Q: What does r2SCAN+rVV10 give for CsPb2ClF4 (P4mm) (remark: without LO-TO splitting)?
A: The highest-frequency Γ mode without LO–TO splitting is 340 cm⁻¹.

Task: estimate the r2SCAN+U result for BaCoTi₂O₆ (Pmmm, No. 47).
Answer: magnetization M 0.00 Bohr magnetons per atom

Task: estimate the r²SCAN result for Hf₃Nb₃Sn₂B (P6̄2m, No. 189).
Answer: cell volume per atom 18.9 Å3/atom

Q: What does r²SCAN give for BaSi(BO₃)₂ (R3̄, No. 148)?
A: The cell volume per atom is 11.0 Å3/atom.

Q: What does r²SCAN give for K2TeCl4 (P4/mmm)?
A: The calculated density is 2.56 g/cm^3, the energy above the convex hull of competing phases is 60 meV per atom and the cohesive energy per atom is 2.83 eV atom⁻¹.

Q: What does r²SCAN give for yavapaiite-type BaHf(PO₄)₂?
A: The theoretical E_gap is 5.62 eV.

Task: estimate the r²SCAN result for PdCu4Zn2 (I4/mmm).
Answer: calculated density 9.36 g/cm^3, cohesive energy per atom 3.41 eV atom⁻¹ and DOS at E_F 0.262 per eV per atom

Task: estimate the r²SCAN result for CsGaO₂ (C2/c, No. 15).
Answer: calculated density 4.51 g/cm^3, energy above the convex hull of competing phases 89 meV per atom and cohesive energy per atom 4.21 eV atom⁻¹

Q: What does r²SCAN give for HfNbMo₄ (F4̄3m, No. 216)?
A: The magnetization M is 0.00 Bohr magnetons per atom.

Task: estimate the r²SCAN result for YbCoSi₃ (I4mm, No. 107).
Answer: magnetization M 0.00 Bohr magnetons per atom

Q: What does r2SCAN+rVV10 give for Li₃BiS₃ (P2₁/m, No. 11)?
A: The formation energy per atom is -1.10 eV atom⁻¹.

Q: What does PBEsol give for ThOs₃C (Pm3̄m, No. 221)?
A: The electrical resistivity due to phonon scattering at 300 K along the least resistive direction is 13.17 μΩ-cm, the maximum-to-minimum directional resistivity ratio is 1.00, the ρ_ph(77 K) from Ziman's resistivity formula is 2.50 μΩ-cm, the phonon-limited TCR at 300 K is 0.35 % per K, the electron mean free time in the Drude model at 300 K is 15.4 fs and the plasma frequency (PBEsol) is 4.92 eV.

Task: estimate the r²SCAN result for AcGaO3 (I4/mcm).
Answer: cell volume per atom 12.3 Å3/atom

Task: estimate the r²SCAN result for Y2RuIn (Fm-3m).
Answer: magnetization M 0.00 Bohr magnetons per atom

Task: estimate the r²SCAN result for LaNi₂As₂ (P4/nmm, No. 129).
Answer: cell volume per atom 17.0 Å3/atom

Task: estimate the r2SCAN+rVV10 result for Na₂ZrO₃ (C2/m, No. 12).
Answer: frequency of the lowest-lying optical mode 119 cm⁻¹, maximum zone-center phonon frequency with LO-TO splitting 650 cm⁻¹ and in-phase vibration frequency of Na and its periodic replicas 231 cm⁻¹

Task: estimate the r2SCAN+rVV10 result for MgNH (P4/nmm, No. 129).
Answer: calculated density 2.04 g/cm^3, energy above the convex hull of competing phases 24 meV per atom and cohesive energy per atom 3.72 eV atom⁻¹

Experiment gives NaSrAs (P-62m) a volume of 27.04 Å³/atom (diffraction).
Q: What does r2SCAN+rVV10 give for NaSrAs (P-62m)?
A: The cell volume per atom is 26.7 Å3/atom.

Task: estimate the r2SCAN+rVV10 result for H₂OF₃ (C2, No. 5).
Answer: magnetization M 0.00 Bohr magnetons per atom

Q: What does r²SCAN give for NaCu₃S₂ (Fd3̄m, No. 227)?
A: The calculated density is 4.43 g/cm^3, the energy above the convex hull of competing phases is 51 meV per atom and the cohesive energy per atom is 3.60 eV atom⁻¹.

Q: What does r²SCAN give for BaAl₂S₄ (Fddd, No. 70)?
A: The formation energy per atom is -1.74 eV atom⁻¹.

Q: What does r²SCAN give for Li2ZnGe3 (Pna21)?
A: The hyperbolic bandwidth is 0.00 eV, the metric chroma (C*) is 2, the lightness L* is 79, the CIELAB a* is -1, the b* value is -2 and the solar absorptivity of a planar surface is 48 %.

Q: What does r²SCAN give for RaBa (Fd3̄m, No. 227)?
A: The calculated density is 4.39 g/cm^3, the cohesive energy per atom is 1.74 eV atom⁻¹ and the DOS at E_F is 1.16 per eV per atom.

Q: What does r2SCAN with independent particles and vdW-DF-cx's gap give for RaHgTeS (Cmc2₁, No. 36)?
A: The high-frequency dielectric constant ε_∞ in the independent-particle approximation is 9.13 and the polarization anisotropy of the absorption onset is 0.37 eV.

In the lab, BP (F-43m) shows a highest zone-centre phonon of 794 cm⁻¹ (zinc blende, 300 K, Raman scattering).
Task: estimate the HSE06 result for zinc-blende BP (F4̄3m, No. 216) (remark: without LO-TO splitting).
Answer: highest-frequency Γ mode without LO–TO splitting 843 cm⁻¹

Q: What does HSE06 give for AuSiP (R3m, No. 160)?
A: The theoretical E_gap is 1.38 eV.

Q: What does r²SCAN give for NaNbTeS (P3̄m1, No. 164)?
A: The calculated density is 5.34 g/cm^3 and the cohesive energy per atom is 4.21 eV atom⁻¹.

Task: estimate the PBEsol result for Cd₃Si₈C₈ (P3m1, No. 156) (wavelength: 450, thickness: 10).
Answer: CIELAB a* -6, b* value 44, metric chroma (C*) 44, solar absorptivity of a planar surface 49 %, luminous transmittance in daylight (10 nm film) 58 % and hyperbolic bandwidth 0.21 eV

Q: What does r²SCAN give for RbNaSiO3 (Pna21) (remark: without LO-TO splitting)?
A: The highest-frequency Γ mode without LO–TO splitting is 1065 cm⁻¹.

Task: estimate the r²SCAN result for KTa₂O₅ (I4₁/amd, No. 141).
Answer: cell volume per atom 12.4 Å3/atom

Task: estimate the anisotropic Eliashberg theory in PBEsol result for AgGa (R3̄m, No. 166).
Answer: superconducting critical temperature T_c (anisotropic Migdal–Eliashberg) 2.6 K

Q: What does PBEsol give for Rh₂IrPt₄Cu₂ (I4mm, No. 107)?
A: The calculated density is 17.46 g/cm^3 and the DOS at E_F is 1.27 per eV per atom.